First-principles data

Hf3VSe8, sheet, -1.6% biaxial strain in its plane | PET-OMAD-S (machine-learned potential) | strain energy Es: 4.307 meV/atom | avg. in-plane σ2D (tension > 0): -1.180 N/m
tetragonal SrSnHf2O6 (P4/mmm) | DFT-PBEsol | formation energy: -3.00 eV/atom
tetragonal CuMnSb (I-4m2), uniaxial strain ∥ [001]: -2% | DFT-PBEsol | cell parameter a: 4.274 Å | c-axis lattice parameter: 5.820 Å | crystallographic density Dx: 7.503 g cm⁻³ | ⟨dNN⟩: 2.585 Å | min. Sb–1NN distance: 2.585 Å | longest Sb–neighbour distance in the first coordination sphere: 2.585 Å
TaNiAl2 (I4/mmm) | SCAN | DOS within ~0.2 eV of EF: 0.720 states/eV per atom | average Fermi velocity: 2.933 10⁵ m/s
rhombohedral dimolybdenum nitride (R-3m) | DFT-r2SCAN | crystallographic density Dx: 9.496 g cm⁻³ | ⟨dNN⟩: 2.148 Å | cell parameter a: 2.885 Å | c-axis lattice parameter: 14.99 Å | average nearest-neighbor distance at the 3-coordinate Mo site: 2.148 Å; vs expt.: Mo2N (cubic, Fm-3m): density = 9.46 g/cm³ (298 K)
trigonal Al8Te2Se3S3 (P3m1) | r²SCAN+rVV10 | directional harmonic mean hole mass ⟨1/mh*⟩⁻¹: 0.323 mₑ
WSeTe, 2D sheet, -1% in-plane biaxial strain | DFT-PBE | lowest zone-center optical phonon frequency (negative if imaginary): 136.3 cm^-1
monoclinic CuCo2BiO4 (C2/m), at 10 GPa | DFT-PBEsol (remark: doubtful) | DOS within ~0.2 eV of EF: 0.325 states/eV per atom
hexagonal NbTi2MoS8 (P-6m2), ε = +1.6% along [11-20], all other strain components zero | GFN1-xTB (tight binding) | DOS within ~0.4 eV of EF: 0.635 states/eV per atom | strain energy Es: 1.828 meV/atom | tension-positive uniaxial stress: 1.942 GPa
rock-salt vanadium monocarbide, +1.6% (001) biaxial strain | DFT-r2SCAN | calculated VBM–CBM gap: 0.00 eV; vs expt.: unstrained VC (NaCl type, Fm-3m): band gap = 0 eV (a metal, no gap)
rhombohedral magnesium aluminum oxide (R3m), -1% (0001) biaxial strain | DFT-PBE | lowest zone-center optical phonon frequency (negative if imaginary): 222.2 cm^-1 | orientationally averaged electronic relative permittivity εr,∞: 3.118 | directionally averaged long-wavelength refractive index: 1.766 | refractive index difference ne − no: 0.001; vs expt.: unstrained MgAl2O4 (Fd-3m): electronic permittivity = 2.95 (square of refractive index, labelled sodium D line); unstrained MgAl2O4 (spinel, Fd-3m): refractive index = 1.719 (ceramic, at 546 nm)
Sn3Ge4Si3 (R3m), +3.6% shear strain between [1-100] and [0001] | DFT-PBEsol | strain energy Es: 3.524 meV/atom | σ_shear: 1.236 GPa
trigonal MoSiC2 (P3m1) | PET-OMat-S (machine-learned potential) | formation energy: 0.28 eV/atom
Ta3Mo3N4 (P4mm), +0.5% uniaxial strain along [110] | DFT-r2SCAN | lowest zone-center optical phonon frequency (negative if imaginary): 71.42 cm^-1
In3Al2GaSe6, 2D sheet, +2.25% uniaxial strain along the shortest lattice vector | HSE06@PBE (remark: doubtful) | ionization potential (IP): 6.56 eV
rhombohedral Zr4VN5 (R-3m) | DFT-PBEsol | volume: 11.1 Å^3/atom
orthorhombic TiNiSi4 (Amm2) | DFT-r2SCAN | volume: 13.2 Å^3/atom
1T-tin(IV) selenide, uniaxial strain ∥ [11-20]: +0.75% | DFT-PBE | calculated lowest direct bandgap: 0.751 eV; vs expt.: unstrained SnSe2 (CdI2 type (C6), P-3m1): smallest direct gap = 1.62 eV (direct transition, optical absorption)
orthorhombic BaPbZr2O6 (Amm2), +1.2% (001) biaxial strain | DFT-PBEsol | strain energy Es: 3.703 meV/atom | ⟨σ∥⟩ (tension positive): 3.473 GPa
antimony tritelluride, 2D sheet, -3% in-plane biaxial strain | DFT-PBE | calculated lowest direct bandgap: 1.015 eV
CsCl-type TaRu | vdW-DF-cx | volume: 15.6 Å^3/atom; vs expt.: volume = 16.19 Å³/atom (diffraction)
rhombohedral Co3PdSi4 (R3) | WC (remark: doubtful: it includes the strain energy of another functional's geometry) | formation energy: -0.54 eV/atom
tetragonal Y4Ga3AlN8 (P-4) | PET-MAD-S 1.6 (machine-learned potential) | c44: 81.44 GPa | Poisson's ratio νH in the Hill approximation: 0.325 | longitudinal sound velocity vl (polycrystalline): 6.462 km/s | polycrystalline shear wave velocity: 3.292 km/s | Debye characteristic temperature from elastic data: 455.8 K
Bi3SbTe6, 2D sheet | DFT-r2SCAN | ionization potential (IP): 5.37 eV
YIn2N3 (P-3m1) | DFT-PBE | crystallographic density Dx: 7.338 g cm⁻³ | ⟨dNN⟩: 2.386 Å | cell parameter a: 3.407 Å | c-axis lattice parameter: 8.116 Å | average nearest-neighbor distance at the 6-coordinate In site: 2.385 Å
monoclinic CdHfSi2O7 (C2), -1.6% (100) biaxial strain | DFT-PBEsol | longest Cd–neighbour distance in the first coordination sphere: 2.253 Å | strain along the (100) plane normal: 1.579 %
tetragonal MnAuSb (P4/nmm) | DFT-PBEsol (remark: not the ground state) | volume: 20.2 Å^3/atom; vs expt.: MnAuSb (F-43m): volume = 21.58 Å³/atom (diffraction)
hexagonal LaC6 (P6_3/mmc) | DFT-PBEsol (remark: without LO-TO splitting) | maximum zone-center phonon frequency (no LO-TO splitting): 1537 cm^-1
monoclinic ScAu2FeO4 (C2/m), +1% (001) biaxial strain | DFT-r2SCAN | maximum atom-resolved spin moment: 4.057 μB | strain energy Es: 1.590 meV/atom | ⟨σ∥⟩ (tension positive): 2.207 GPa
orthorhombic NbVN2 (Pmm2), ε = -1.5% along [100], all other strain components zero | DFT-PBEsol | DOS within ~0.4 eV of EF: 0.183 states/eV per atom | strain energy Es: 4.323 meV/atom | tension-positive uniaxial stress: -9.552 GPa
cubic YScFe4 (F-43m) | PBE+rVV10L | calculated VBM–CBM gap: 0.00 eV
orthorhombic HfTiGe2Si2 (F222), ε_biax = +2.4% in the (001) plane, all other strains zero | DFT-PBEsol | calculated VBM–CBM gap: 0.00 eV